DFT results

## magnesium gallium selenide (MgGa₂Se₄) (#121)
PET-OMat-S (machine-learned potential) results
arithmetic mean of the Voigt and Reuss shear moduli: 19.41 GPa
aggregate Young's modulus Y (VRH): 49.15 GPa
elastic stiffness constant C11: 56.36 GPa
elastic stiffness constant C12: 37.33 GPa
elastic stiffness constant C13: 21.56 GPa
elastic stiffness constant C33: 47.41 GPa

## Cu-Fe-Pt compound CuFe₅Pt₂ (#65)
MACE-MPA-0 (machine-learned potential) results
arithmetic mean of the Voigt and Reuss shear moduli: 54.65 GPa
aggregate Young's modulus Y (VRH): 148.2 GPa
ν_H: 0.356
longitudinal sound speed in the polycrystalline material: 4.588 km s⁻¹
shear sound speed (polycrystalline): 2.169 km s⁻¹
Debye temperature derived from elastic moduli: 308.3 K

## niobium aluminum carbide NbAlC₂ (#156)
PET-OMat-S (machine-learned potential) results
remark: doubtful
arithmetic mean of the Voigt and Reuss shear moduli: 88.38 GPa
aggregate Young's modulus Y (VRH): 230.4 GPa
elastic stiffness constant C11: 313.6 GPa
elastic stiffness constant C12: 195.7 GPa
elastic stiffness constant C13: 96.12 GPa
elastic stiffness constant C33: 358.0 GPa

## zinc metasilicate (ZnSiO₃) (#161)
PET-OMat-S (machine-learned potential) results
arithmetic mean of the Voigt and Reuss shear moduli: 135.8 GPa
aggregate Young's modulus Y (VRH): 340.5 GPa
elastic stiffness constant C11: 474.2 GPa
elastic stiffness constant C12: 176.5 GPa
elastic stiffness constant C13: 108.2 GPa
elastic stiffness constant C33: 370.6 GPa

## Ge3Si (P-6m2)
MACE-MPA-0 (machine-learned potential) results
arithmetic mean of the Voigt and Reuss shear moduli: 44.50 GPa
aggregate Young's modulus Y (VRH): 112.2 GPa
elastic stiffness constant C11: 140.8 GPa
elastic stiffness constant C12: 51.57 GPa
elastic stiffness constant C13: 39.39 GPa
elastic stiffness constant C33: 160.1 GPa

## BAl2As2Sb (P3m1)
PET-OMat-S (machine-learned potential) results
arithmetic mean of the Voigt and Reuss shear moduli: 32.18 GPa
aggregate Young's modulus Y (VRH): 82.96 GPa
elastic stiffness constant C11: 95.46 GPa
elastic stiffness constant C12: 41.85 GPa
elastic stiffness constant C13: 43.78 GPa
elastic stiffness constant C33: 153.3 GPa

## rubidium fluoride (RbF) (#225)
MACE-MPA-0+D3(BJ) (machine-learned potential) results
arithmetic mean of the Voigt and Reuss shear moduli: 13.52 GPa
aggregate Young's modulus Y (VRH): 34.55 GPa
elastic stiffness constant C11: 57.46 GPa
elastic stiffness constant C12: 10.14 GPa
elastic stiffness constant C44: 9.13 GPa
ν_H: 0.278
experiment: shear modulus 12.7 GPa (single crystal, Voigt-Reuss-Hill average of single-crystal constants), Young's modulus 33.35 GPa (NaCl structure, polycrystal, 298 K, Voigt-Reuss-Hill average of single-crystal constants, from single-crystal elastic constants), C11 55.25 GPa (300 K), C12 12.5 GPa (rock salt, single crystal), C44 9.52 GPa (NaCl structure, single crystal, adiabatic, extrapolated to 0 K), Poisson's ratio 0.276 (298.15 K)

## TaNb₇C₄N₄ (#5)
MACE-MPA-0 (machine-learned potential) results
arithmetic mean of the Voigt and Reuss shear moduli: 108.5 GPa
aggregate Young's modulus Y (VRH): 293.1 GPa
ν_H: 0.350
longitudinal sound speed in the polycrystalline material: 7.409 km s⁻¹
shear sound speed (polycrystalline): 3.554 km s⁻¹
Debye temperature derived from elastic moduli: 530.2 K

## half-Heusler yttrium palladium bismuthide
PET-OMat-S (machine-learned potential) results
arithmetic mean of the Voigt and Reuss shear moduli: 38.69 GPa
aggregate Young's modulus Y (VRH): 98.62 GPa
elastic stiffness constant C11: 118.0 GPa
elastic stiffness constant C12: 50.30 GPa
elastic stiffness constant C44: 42.29 GPa
ν_H: 0.275

## iridium tin oxide IrSnO₄ (#65)
MACE-MPA-0 (machine-learned potential) results
arithmetic mean of the Voigt and Reuss shear moduli: 83.13 GPa
aggregate Young's modulus Y (VRH): 218.3 GPa

## KHfAsCl₂ (#187)
PET-OMat-S (machine-learned potential) results
arithmetic mean of the Voigt and Reuss shear moduli: 8.11 GPa
aggregate Young's modulus Y (VRH): 22.69 GPa
elastic stiffness constant C11: 57.39 GPa
elastic stiffness constant C12: 53.50 GPa
elastic stiffness constant C13: 15.58 GPa
elastic stiffness constant C33: 58.94 GPa

## 2H-CuScO2 (P63/mmc)
PET-MAD-S 1.6 (machine-learned potential) results
arithmetic mean of the Voigt and Reuss shear moduli: 52.26 GPa
aggregate Young's modulus Y (VRH): 140.0 GPa
elastic stiffness constant C11: 215.3 GPa
elastic stiffness constant C12: 67.87 GPa
elastic stiffness constant C13: 102.1 GPa
elastic stiffness constant C33: 411.3 GPa

## lanthanum gallium aluminum oxide La₂GaAlO₆ (#123)
MACE-MPA-0 (machine-learned potential) results
arithmetic mean of the Voigt and Reuss shear moduli: 108.5 GPa
aggregate Young's modulus Y (VRH): 274.8 GPa
elastic stiffness constant C11: 323.1 GPa
elastic stiffness constant C12: 132.7 GPa
elastic stiffness constant C13: 133.2 GPa
elastic stiffness constant C33: 321.1 GPa

## B2 YZn
PET-OMAD-S (machine-learned potential) results
arithmetic mean of the Voigt and Reuss shear moduli: 30.30 GPa
aggregate Young's modulus Y (VRH): 77.68 GPa
elastic stiffness constant C11: 83.12 GPa
elastic stiffness constant C12: 47.38 GPa
elastic stiffness constant C44: 43.16 GPa
ν_H: 0.282
experiment: C11 94 GPa, C12 46.5 GPa (single crystal, single-crystal measurement), C44 47.3 GPa (single crystal, single-crystal measurement)

## zirconium germanate (ZrGeO₄) (#65)
PBEsol results
arithmetic mean of the Voigt and Reuss shear moduli: 107.0 GPa
aggregate Young's modulus Y (VRH): 275.9 GPa
ν_H: 0.289
longitudinal sound speed in the polycrystalline material: 7.979 km s⁻¹
shear sound speed (polycrystalline): 4.348 km s⁻¹

## manganese iron zirconium nitride Mn₃Fe₃Zr₂N₂ (#115)
MACE-MPA-0 (machine-learned potential) results
arithmetic mean of the Voigt and Reuss shear moduli: 63.89 GPa
aggregate Young's modulus Y (VRH): 167.4 GPa
elastic stiffness constant C11: 245.2 GPa
elastic stiffness constant C12: 91.77 GPa
elastic stiffness constant C13: 101.3 GPa
elastic stiffness constant C33: 242.4 GPa

## Ba₃In₂O₅F₂ (#139)
PET-OMAD-S (machine-learned potential) results
arithmetic mean of the Voigt and Reuss shear moduli: 36.31 GPa
aggregate Young's modulus Y (VRH): 96.28 GPa
elastic stiffness constant C11: 149.8 GPa
elastic stiffness constant C12: 84.94 GPa
elastic stiffness constant C13: 60.97 GPa
elastic stiffness constant C33: 125.4 GPa

## GeSi4C5 (R3m)
PET-MAD-S 1.6 (machine-learned potential) results
arithmetic mean of the Voigt and Reuss shear moduli: 170.3 GPa
aggregate Young's modulus Y (VRH): 398.9 GPa
elastic stiffness constant C11: 464.1 GPa
elastic stiffness constant C12: 91.51 GPa
elastic stiffness constant C13: 51.97 GPa
elastic stiffness constant C33: 499.7 GPa

## MoSSe (P3m1)
rev-vdW-DF2 results
arithmetic mean of the Voigt and Reuss shear moduli: 32.39 GPa
aggregate Young's modulus Y (VRH): 79.89 GPa
elastic stiffness constant C11: 179.4 GPa
elastic stiffness constant C12: 8.23 GPa
elastic stiffness constant C13: 29.18 GPa
elastic stiffness constant C33: 42.84 GPa

## SiGe (#119)
PBEsol results
arithmetic mean of the Voigt and Reuss shear moduli: 56.24 GPa
aggregate Young's modulus Y (VRH): 137.1 GPa
elastic stiffness constant C11: 164.9 GPa
elastic stiffness constant C12: 26.24 GPa
elastic stiffness constant C13: 53.05 GPa

## yttrium scandium nitride YSc₂N₃ (#12)
MACE-MPA-0+D3(BJ) (machine-learned potential) results
arithmetic mean of the Voigt and Reuss shear moduli: 149.1 GPa
aggregate Young's modulus Y (VRH): 352.2 GPa

## La-Cu-Ag compound La₂Cu₂Ag (#127)
MACE-MPA-0 (machine-learned potential) results
arithmetic mean of the Voigt and Reuss shear moduli: 18.92 GPa
aggregate Young's modulus Y (VRH): 50.86 GPa
elastic stiffness constant C11: 70.03 GPa
elastic stiffness constant C12: 42.55 GPa
elastic stiffness constant C13: 46.96 GPa
elastic stiffness constant C33: 76.15 GPa

## BaPbTi2O6 (Fm-3m)
PBEsol results
arithmetic mean of the Voigt and Reuss shear moduli: 107.6 GPa
aggregate Young's modulus Y (VRH): 270.4 GPa
elastic stiffness constant C11: 316.4 GPa
elastic stiffness constant C12: 119.9 GPa
elastic stiffness constant C44: 114.3 GPa

## wurtzite zinc telluride
PBEsol results
arithmetic mean of the Voigt and Reuss shear moduli: 23.97 GPa
aggregate Young's modulus Y (VRH): 62.11 GPa
elastic stiffness constant C11: 85.07 GPa
elastic stiffness constant C12: 37.54 GPa
elastic stiffness constant C13: 27.45 GPa
experiment: ZnTe (F-43m): shear modulus 23.5 GPa, Young's modulus 61.3 GPa (bulk sample, nanoindentation)

## BaScSiH (#187)
PET-OMat-S (machine-learned potential) results
arithmetic mean of the Voigt and Reuss shear moduli: 25.79 GPa
aggregate Young's modulus Y (VRH): 64.94 GPa
ν_H: 0.259
longitudinal sound speed in the polycrystalline material: 4.533 km s⁻¹
shear sound speed (polycrystalline): 2.584 km s⁻¹
Debye temperature derived from elastic moduli: 301.9 K

## strontium (Sr) (#12)
rev-vdW-DF2 results
remark: doubtful: differences from other cells or methods may come from unequal k-meshes, smearings or other settings
arithmetic mean of the Voigt and Reuss shear moduli: 6.81 GPa
aggregate Young's modulus Y (VRH): 17.10 GPa
experiment: Sr (α (A1), Fm-3m): shear modulus 6.03 GPa (298 K), Young's modulus 15.7 GPa (298 K)

## In4GaN5 (Imm2)
PET-OMAD-S (machine-learned potential) results
arithmetic mean of the Voigt and Reuss shear moduli: 56.69 GPa
aggregate Young's modulus Y (VRH): 149.5 GPa
ν_H: 0.319
Vickers hardness predicted by an empirical model: 8.560 GPa
longitudinal sound speed in the polycrystalline material: 5.596 km s⁻¹
shear sound speed (polycrystalline): 2.888 km s⁻¹

## gallium copper indium oxide GaCu₂InO₄ (#164)
r2SCAN+D3(BJ) results
arithmetic mean of the Voigt and Reuss shear moduli: 46.83 GPa
aggregate Young's modulus Y (VRH): 127.7 GPa
elastic stiffness constant C11: 205.8 GPa
elastic stiffness constant C12: 93.02 GPa
elastic stiffness constant C13: 114.2 GPa

## iron cobalt oxide Fe₃Co₃O₈ (#166)
SevenNet-0 (machine-learned potential) results
arithmetic mean of the Voigt and Reuss shear moduli: 43.31 GPa
aggregate Young's modulus Y (VRH): 103.3 GPa
elastic stiffness constant C11: 134.8 GPa
elastic stiffness constant C12: 27.67 GPa
elastic stiffness constant C13: 14.78 GPa
elastic stiffness constant C33: 122.4 GPa

## indium aluminum phosphide InAl₂P₃ (#119)
PET-MAD-S 1.6+D3(BJ) (machine-learned potential) results
arithmetic mean of the Voigt and Reuss shear moduli: 40.63 GPa
aggregate Young's modulus Y (VRH): 103.6 GPa
elastic stiffness constant C11: 139.5 GPa
elastic stiffness constant C12: 31.59 GPa
elastic stiffness constant C13: 59.04 GPa
elastic stiffness constant C33: 112.4 GPa

## cobalt magnesium germanide Co₄MgGe (#187)
SevenNet-l3i5 (machine-learned potential) results
arithmetic mean of the Voigt and Reuss shear moduli: 54.36 GPa
aggregate Young's modulus Y (VRH): 145.3 GPa
elastic stiffness constant C11: 248.8 GPa
elastic stiffness constant C12: 119.4 GPa
elastic stiffness constant C13: 67.22 GPa
elastic stiffness constant C33: 323.8 GPa

## Ga2PAs (P3m1)
PET-OMat-S+D3(BJ) (machine-learned potential) results
arithmetic mean of the Voigt and Reuss shear moduli: 43.02 GPa
aggregate Young's modulus Y (VRH): 107.8 GPa
elastic stiffness constant C11: 137.2 GPa
elastic stiffness constant C12: 51.82 GPa
elastic stiffness constant C13: 29.34 GPa
elastic stiffness constant C33: 160.3 GPa